Task: estimate the LDA result for Te4Sb3AsCl4 [Cm].
Answer: volume 28.8 Å³/atom

Q: What does SevenNet-l3i5 (machine-learned potential) give for LaPdAu2 [R3m]?
A: The volume is 22.8 Å³/atom.

Task: estimate the rVV10 result for ZrW2S5Se [Cm] (external pressure of 3 GPa).
Answer: volume 19.5 Å³/atom

Q: What does HSE06+D3(BJ) give for LiTeO3F [C2/m]?
A: The volume is 14.1 Å³/atom.

Task: estimate the MACE-MPA-0 (machine-learned potential) result for Ga4AlBN6 [R3] ([0001] axis strained uniaxially by -1%).
Answer: volume 10.3 Å³/atom

Q: What does r2SCAN give for Cd6S5Se [C222]?
A: The volume is 25.9 Å³/atom.

Q: What does PBE0 give for LaYO3 [P-6m2]?
A: The volume is 20.5 Å³/atom.

Q: What does r2SCAN give for Zr2Ir3Cd2 [R-3m]?
A: The volume is 18.9 Å³/atom.

Task: estimate the PBEsol result for SrMgCo2Si2 [P-3m1].
Answer: volume 16.8 Å³/atom

Q: What does PET-MAD-S 1.6 (machine-learned potential) give for V2Al [Cmcm] ((010) biaxial strain, ε = +1%)?
A: The volume is 13.9 Å³/atom.

Task: estimate the BLYP result for Cu2ZnI4 [I-42m].
Answer: volume 35.6 Å³/atom

Q: What does r2SCAN give for Al5PAs2Sb2 [Imm2]?
A: The volume is 24.8 Å³/atom.

Q: What does PBEsol give for Mg3CdO4 [Pmmm]?
A: The volume is 10.4 Å³/atom.

Q: What does OFR2 give for Ti3VAl2C2 [P3m1]?
A: The volume is 13.2 Å³/atom.

Q: What does r2SCAN give for CsCl-type CoSi [Pm-3m] ([001] axis strained uniaxially by +0.5%)?
A: The volume is 10.6 Å³/atom.

Task: estimate the r2SCAN result for MgScIrCu [F-43m].
Answer: volume 15.8 Å³/atom

Q: What does LDA give for IrCu3 [Pm-3m]?
A: The volume is 11.7 Å³/atom.

Q: What does PET-OMAD-S (machine-learned potential) give for InGaAl2Sb4 [Cm]?
A: The volume is 30.2 Å³/atom.

Q: What does LDA give for Mo10AlSn [C2/m]?
A: The volume is 15.4 Å³/atom.

Task: estimate the TPSS result for InAl2P3 [I-4m2].
Answer: volume 22.4 Å³/atom

Task: estimate the PBEsol result for GaAl5 [P-6m2].
Answer: volume 16.5 Å³/atom

Task: estimate the r2SCAN+rVV10 result for Cd2Ge2AsP3 [C2] ([100] axis strained uniaxially by -2%).
Answer: volume 22.7 Å³/atom

Q: What does LDA give for AlN [P42/mnm]?
A: The volume is 10.7 Å³/atom.
In the lab, AlN (P63mc) shows a volume of 10.43 Å³/atom (diffraction).

Q: What does HISS+SOC give for InGa5B2N8 [R3m]?
A: The volume is 10.3 Å³/atom.